{"compound": "Cd2Zn3Se3Te2", "space_group": "R3m, #160", "system": "under biaxial strain of -1% in the (11-20) plane", "method": "HISS+SOC", "calculated band gap [eV]": 1.0}
{"compound": "Sr2PdPtSn6", "space_group": "Amm2, #38", "method": "DFT-HSE06", "calculated band gap [eV]": 0.0}
{"compound": "Ga4BP5", "space_group": "I-4, #82", "method": "DFT-PBEsol", "calculated band gap [eV]": 1.3}
{"compound": "BiCuO2", "space_group": "P63/mmc, #194", "system": "lattice fixed to that of YCuO2", "method": "GW (G₀W₀@r²SCAN)", "calculated band gap [eV]": 0.8}
{"compound": "LaY2NO2", "space_group": "P-3m1", "method": "DFT-HSE06", "calculated band gap [eV]": 0.0}
{"compound": "CsRbSeF6", "space_group": "P3m1, #156", "method": "DD-RSH-CAM", "calculated band gap [eV]": 8.3}
{"compound": "double perovskite Sr2AlTaO6", "space_group": "Fm-3m", "system": "-1.2% uniaxial strain along [001]", "method": "BEEF-vdW", "calculated band gap [eV]": 3.6}
{"compound": "In3AlP2As2", "space_group": "P3m1, #156", "system": "-4.5% uniaxial strain parallel to [1-100]", "method": "DFT-HSE06", "calculated band gap [eV]": 0.9}
{"compound": "In2LuAlS6", "space_group": "R3, #146", "system": "lattice fixed to that of Y2LuAlS6", "method": "DD-RSH-CAM", "calculated band gap [eV]": 2.4}
{"compound": "NbVMn2", "space_group": "Fm-3m", "system": "on the lattice of NbVMo2", "method": "PBEsol+SOC", "remark": "doubtful", "calculated band gap [eV]": 0.0}
{"compound": "Ga2SeS", "space_group": "C2/m, #12", "method": "HSE06+D3", "calculated band gap [eV]": 2.2}
{"compound": "Ru4RhAl5", "space_group": "P4/m", "method": "r²SCAN+SOC", "calculated band gap [eV]": 0.0}
{"compound": "WSe3 (tungsten triselenide)", "space_group": "P21/c, #14", "method": "DFT-HSE06", "calculated band gap [eV]": 0.0}
{"compound": "Cd2Sc3InO8", "space_group": "R-3m", "method": "r²SCAN+D3(BJ)", "calculated band gap [eV]": 3.1}
{"compound": "CsSnGaF6", "space_group": "P1", "system": "-3.6% uniaxial strain along [001]", "method": "DFT-HSE06", "remark": "doubtful: this method may have relaxed the cell to another structure than the given one", "calculated band gap [eV]": 5.6}
{"compound": "AlBP2", "space_group": "Pmn21, #31", "system": "+1.5% uniaxial strain parallel to [100]", "method": "DFT-r2SCAN", "calculated band gap [eV]": 0.9}
{"compound": "CdO (cadmium monoxide)", "space_group": "F-43m, #216", "method": "vdW-DF-cx", "calculated band gap [eV]": 0.0, "experiment": "CdO (Fm-3m): band gap = 0.8 eV"}
{"compound": "TiTaNb2", "space_group": "Fm-3m", "system": "on the lattice of TiTaMo2", "method": "DFT-PBEsol", "calculated band gap [eV]": 0.0}
{"compound": "TiV2Cr", "space_group": "P4/mmm, #123", "method": "DFT-HSE06", "calculated band gap [eV]": 0.0}
{"compound": "CdHgTe2", "space_group": "P-4m2, #115", "system": "superlattice with a 1 + 1 repeat", "method": "DFT (LDA)", "calculated band gap [eV]": 0.0}
{"compound": "alpha-cristobalite germanium(IV) oxide", "space_group": "P41212, #92", "system": "(100) in-plane biaxial strain of -1.5%, no out-of-plane cell relaxation", "method": "DFT-r2SCAN", "calculated band gap [eV]": 4.2, "experiment": "unstrained GeO2 (rutile, P42/mnm): optical gap = 5.35 eV (direct-allowed transition)"}
{"compound": "Ga2Al2N3As", "space_group": "P3m1", "system": "at 20 GPa", "method": "DFT-HSE06", "calculated band gap [eV]": 0.0}
{"compound": "orthorhombic copper germanium selenide", "space_group": "Imm2, #44", "method": "HSE12s+SOC", "remark": "doubtful", "calculated band gap [eV]": 0.3, "experiment": "band gap = 0.78 eV (direct)"}
{"compound": "InAl2N3", "space_group": "I-4m2, #119", "method": "revPBE0", "calculated band gap [eV]": 3.7}
{"compound": "TiPt2O6", "space_group": "P-31m", "system": "on the lattice of HfPt2O6", "method": "DFT-HSE06", "calculated band gap [eV]": 2.1}
{"compound": "FrRb2Ag3As2", "space_group": "R-3m, #166", "system": "lattice fixed to that of FrRb2Ag3P2", "method": "DD-r²SCANH", "calculated band gap [eV]": 2.1}
{"compound": "BaNbNO2", "space_group": "P4mm", "method": "DFT-r2SCAN", "calculated band gap [eV]": 1.8, "experiment": "BaNbNO2 (alloy, Pm-3m): band gap = 1.79 eV (diffuse reflectance)"}
{"compound": "ZrVSn", "space_group": "I4/mmm, #139", "method": "DFT-HSE06", "calculated band gap [eV]": 0.0}
{"compound": "CaHOI", "space_group": "P63mc, #186", "system": "pressure: 1.5 GPa", "method": "evGW0@PBEsol", "calculated band gap [eV]": 5.5}
{"compound": "TiTaCu2Ge4", "space_group": "P4mm, #99", "method": "DFT-HSE06", "calculated band gap [eV]": 0.0}
{"compound": "K4ZnSb2", "space_group": "R-3m", "system": "-1% biaxial strain in the (10-10) plane", "method": "DFT-HSE06", "calculated band gap [eV]": 1.5}
{"compound": "SrPdCd4", "space_group": "P-6m2, #187", "method": "SCAN+rVV10", "calculated band gap [eV]": 0.0}